{"formula": "K2Sr2W3O12", "sg": "C222", "xc": "r2SCAN", "formation enthalpy [eV atom⁻¹]": -2.62}
{"formula": "Hf3Fe2IrSb3", "sg": "Imm2", "xc": "PBE", "atomic volume [A^3/atom]": 19.9}
{"formula": "Li3Lu2Cl9", "sg": "P1", "case": "wavelength: 1064", "xc": "at 1064 nm, r²SCAN carried to HSE06's gap by Miller's rule", "maximum phase-matched effective nonlinear coefficient at 1064 nm [pm/V]": 0.00, "phase-matched figure of merit d_eff²/n³ at 1064 nm [pm²/V²]": 0.00, "powder d_eff (λ = 1064 nm) [pm/V]": 0.33, "maximum SHG coefficient d for parallel pump and harmonic polarizations at 1064 nm [pm/V]": 0.48}
{"formula": "PtAlSb", "sg": "F-43m", "xc": "r2SCAN", "G [GPa]": 26, "modulus of elasticity [GPa]": 72}
{"formula": "USbSe", "sg": "P4/nmm", "xc": "r2SCAN", "remark": "the magnetic order is undecided", "net magnetic moment μ [μB/atom]": 0.94, "experiment": "saturation moment per atom = 0.56 μB (5 K, spontaneous moment from easy-axis magnetisation)"}
{"formula": "ScTaBe2B2", "sg": "P63/mmc", "xc": "r2SCAN", "theoretical density [g/cm^3]": 6.84, "energy of cohesion [eV atom⁻¹]": 5.88, "Fermi-level density of states [per eV per atom]": 0.36}
{"formula": "Na2CrCl4", "sg": "Ibam", "xc": "r²SCAN+U", "maximum local magnetic moment [μB]": 3.34, "net magnetization [T]": 0.00, "E(lowest non-FM order) − E(FM) [meV per magnetic atom]": -38}
{"formula": "K2PdPo2", "sg": "Immm", "xc": "r2SCAN", "formation enthalpy [eV atom⁻¹]": -0.78}
{"formula": "cubic BaMnO3", "xc": "r2SCAN", "formation enthalpy [eV atom⁻¹]": -2.47}
{"formula": "ScNiP", "sg": "F-43m", "xc": "HSE06", "theoretical bandgap [eV]": 0.89}
{"formula": "Ti4MoAl5", "sg": "C2/m", "xc": "r2SCAN", "atomic volume [A^3/atom]": 15.8}
{"formula": "K3Co4O8", "sg": "P4mm", "xc": "r²SCAN+U", "theoretical density [g/cm^3]": 3.52, "Fermi-level density of states [per eV per atom]": 0.249}
{"formula": "Fe5Ti3O12", "sg": "P1", "xc": "r²SCAN+U", "formation enthalpy [eV atom⁻¹]": -2.36}
{"formula": "AlPO4", "sg": "Fddd", "case": "compare: structure", "xc": "PBE", "V_atom (PBE) [A^3/atom]": 21.43, "GGA-PBE formation energy E_form [eV atom⁻¹]": -2.617, "experiment": "AlPO4 (P3121): volume = 12.89 Å³/atom (diffraction); AlPO4 (phase not stated): formation enthalpy = -1733.8 kJ/mol (single crystal, 298 K)"}
{"formula": "K2CuVSe4", "sg": "Fddd", "xc": "r²SCAN+rVV10", "theoretical density [g/cm^3]": 3.95, "decomposition energy (negative if stable) [meV per atom]": -17, "energy of cohesion [eV atom⁻¹]": 3.76}
{"formula": "LaIrSb", "sg": "P4/nmm", "case": "no spin", "xc": "PBE", "formation enthalpy [eV atom⁻¹]": -0.69}
{"formula": "MgVSi2O6", "sg": "C2/c", "xc": "r²SCAN+U", "atomic volume [A^3/atom]": 11.1}
{"formula": "CrTi2Te4", "sg": "C2/m", "xc": "PBE", "maximum local magnetic moment [μB]": 3.17, "net magnetization [T]": 0.19, "abs(P(EF)) [%]": 8, "E(lowest non-FM order) − E(FM) [meV per magnetic atom]": 18}
{"formula": "Ba4S3Cl2", "sg": "R-3m", "xc": "HSE06", "theoretical direct gap Eg^dir [eV]": 3.74}
{"formula": "Ba3Hf2SnO9", "sg": "Immm", "xc": "r2SCAN", "atomic volume [A^3/atom]": 14.4}
{"formula": "Rb2Te5", "sg": "C2/m", "xc": "r²SCAN+rVV10", "formation enthalpy [eV atom⁻¹]": -0.64}
{"formula": "Ca2GdSiBr3", "sg": "P4/mmm", "xc": "r2SCAN", "atomic volume [A^3/atom]": 29.6}
{"formula": "Cs4Li2In2Pb7", "sg": "C2", "xc": "r2SCAN", "net magnetic moment μ [μB/atom]": 0.00}
{"formula": "CeFe2Si2", "sg": "I4/mmm", "xc": "r2SCAN", "theoretical density [g/cm^3]": 6.22, "energy of cohesion [eV atom⁻¹]": 5.04, "Fermi-level density of states [per eV per atom]": 0.53}